{"formula": "Na3Hg", "sg": "Fm-3m", "case": "under 1.5 GPa pressure", "xc": "DFT-PBEsol", "remark": "without LO-TO splitting", "highest Γ-point phonon frequency [cm⁻¹]": 169}
{"formula": "anatase-type ZrO2", "sg": "I41/amd", "case": "uniaxial strain ε = -1% along [001]", "xc": "DFT-PBEsol", "remark": "without LO-TO splitting", "highest Γ-point phonon frequency [cm⁻¹]": 611, "experiment": "unstrained ZrO2 (monoclinic, P21/c): highest zone-centre phonon = 753 cm⁻¹ (powder, Raman spectroscopy)"}
{"formula": "ZrCrN2", "sg": "P4/mmm", "case": "fixed ZrTiN2 cell", "xc": "MACE-MPA-0 (machine-learned potential)", "remark": "without LO-TO splitting", "highest Γ-point phonon frequency [cm⁻¹]": 414}
{"formula": "MgZnSSe", "sg": "P3m1", "xc": "PBE+D3(BJ)", "remark": "without LO-TO splitting", "highest Γ-point phonon frequency [cm⁻¹]": 365}
{"formula": "rock salt LaAs", "sg": "Fm-3m", "case": "(001) biaxial strain, ε_∥ = -3%, ε_⊥ = 0", "xc": "MACE-MPA-0 (machine-learned potential)", "remark": "without LO-TO splitting", "highest Γ-point phonon frequency [cm⁻¹]": 157}
{"formula": "WS2", "case": "atomically thin sheet", "xc": "DFT (LDA)", "remark": "without LO-TO splitting", "highest Γ-point phonon frequency [cm⁻¹]": 443}
{"formula": "hexagonal GeO2", "xc": "DFT-PBE", "remark": "without LO-TO splitting", "highest Γ-point phonon frequency [cm⁻¹]": 857, "experiment": "highest zone-centre phonon = 960 cm⁻¹ (Raman)"}
{"formula": "LiNiO6Cl", "sg": "P312", "xc": "SevenNet-l3i5 (machine-learned potential)", "remark": "without LO-TO splitting", "highest Γ-point phonon frequency [cm⁻¹]": 608}
{"formula": "Mg2YCP", "sg": "P4mm", "xc": "PET-OMAD-S (machine-learned potential)", "remark": "without LO-TO splitting", "highest Γ-point phonon frequency [cm⁻¹]": 667}
{"formula": "HfVN2", "sg": "P-6m2", "xc": "DFT-PBEsol", "remark": "without LO-TO splitting", "highest Γ-point phonon frequency [cm⁻¹]": 673}
{"formula": "HgCd2SSe2", "sg": "Imm2", "xc": "PET-OMat-S (machine-learned potential)", "remark": "without LO-TO splitting", "highest Γ-point phonon frequency [cm⁻¹]": 251}
{"formula": "InGa3Tl2P6", "sg": "P-4m2", "xc": "PET-OMAD-S (machine-learned potential)", "remark": "without LO-TO splitting", "highest Γ-point phonon frequency [cm⁻¹]": 341}
{"formula": "ZrRu3C", "sg": "Pm-3m", "case": "under 6 GPa pressure", "xc": "DFT-PBEsol", "remark": "without LO-TO splitting", "highest Γ-point phonon frequency [cm⁻¹]": 573}
{"formula": "C1b MnPtSb", "xc": "DFT-r2SCAN", "remark": "without LO-TO splitting", "highest Γ-point phonon frequency [cm⁻¹]": 183}
{"formula": "ordered In0.2Al0.8P", "sg": "R3m", "case": "uniaxial strain ε = -3% along [0001]", "xc": "DFT-PBE", "remark": "without LO-TO splitting", "highest Γ-point phonon frequency [cm⁻¹]": 471}
{"formula": "TiSiO4", "sg": "Cmmm", "case": "-2.25% biaxial strain in the (010) plane", "xc": "DFT-PBE", "remark": "without LO-TO splitting", "highest Γ-point phonon frequency [cm⁻¹]": 878}